First-principles data

formula, space group, case, method, remark, result, measured
C₁₂H₁₂Br₄CuN₂, P1̄, +1.6% biaxial strain in the (100) plane, r2SCAN+rVV10, "doubtful: a missing or small moment may come from starting with too little spin, or none", density of states within about 0.4 eV of the Fermi energy 0.084 states/eV per atom, -
Pb3CdTe4, R-3m, +1.2% biaxial strain in the (0001) plane, DFT-PBEsol, -, direction-averaged hole mass mh (harmonic mean) 0.223 m_0; total energy per atom referenced to zero strain 1.715 meV atom⁻¹; avg. in-plane stress (+ = tension) 0.716 GPa, -
Ag3AuCd2O8, P-1, -, DD-r2SCANH, -, computed E_gap 1.96 eV, -
CIAs, Pmmn, -, r2SCAN+D3(BJ), -, CBM effective mass 0.70 m_0, -
MgMoN2, P63/mmc, +3% biaxial strain in the (0001) plane, DFT-r2SCAN, -, CBM effective mass 0.53 m_0, -
Mg4SSe3, Pmm2, -, r2SCAN+rVV10, -, formation energy per atom -1.51 eV/atom, -
hcp lithium metal, -, -, HSE12s, -, computed E_gap 0.00 eV, "Li (phase not stated): band gap = 0 eV (a metal, no gap)"
alpha-B, R-3m, "+2.4% biaxial strain in the (11-20) plane, other dimensions held", LMBJ, -, direction-averaged hole mass mh (harmonic mean) 0.316 m_0, "unstrained B (β-rhombohedral, R-3m): hole mass = 1.8 m_e"
Cs2KRbSe6, Cm, -, DFT-PBEsol, doubtful, static k value 9.8, -
CrPt₇, Fm3̄m, -, PET-OMat-S (machine-learned potential), -, lowest ω_opt(Γ) (< 0 if imaginary) 65.96 1/cm, -
InGa₄PAs₄, R3m, -, PET-OMAD-S (machine-learned potential), -, isotropic shear modulus μ (Hill approximation) 33.37 GPa; E_VRH 85.06 GPa; C11 112.9 GPa; C12 39.92 GPa; C13 33.23 GPa; C33 127.6 GPa, -
B2 VRu, Pm3̄m, -, DFT-r2SCAN, -, atomic volume 13.3 Å³ per atom, volume = 13.50 Å³/atom (diffraction)